Crystal & Space group & Functional & Result & experimental value \\
\hline
Nb$_{2}$C (niobium subcarbide) & P$\bar{3}$m1 & r²SCAN & product of λ and the phonons' mean square energy in r2SCAN 241 meV²; logarithmic mean energy of the phonons that couple 21.6 meV & - \\
AlSe & P63/mmc & optB86b-vdW & magnetic moment 0.00 μB per atom & - \\
cubic holmia & - & r²SCAN & shear modulus 70 GPa; Young's modulus 183 GPa & shear modulus 65.5 GPa (extrapolated to zero porosity, at room temperature, by sonic resonance, on a polycrystal), Young's modulus 175 GPa (powder, sonic resonance) \\
rock-salt ZrN & Fm-3m & r²SCAN & least plasma energy over polarisations 8.89 eV; ratio of the second-greatest to the greatest of the three principal plasma energies 1; share of sunlight that a flat surface absorbs 10 %; transmittance of daylight through a film 10 nm thick 68 %; plasmonic quality −ε1/ε2 at 633 nm 10.46; reflectance at 633 nm 95 % & - \\
TlVO3 & Pbcm & DD-RSH-CAM with spin-orbit coupling & theoretical band gap 5.06 eV & - \\
(311) VCo surface & Fd$\bar{3}$m & r²SCAN & work function 4.04 eV & - \\
(114) Ca$_{2}$ScPt$_{7}$P$_{3}$ surface & I$\bar{4}$m2 & r²SCAN & surface energy 1.33 J/m² & - \\
Mg$_{5}$Cd$_{2}$In$_{5}$ & C2/m & r²SCAN & shear modulus 13 GPa; Young's modulus 36 GPa & - \\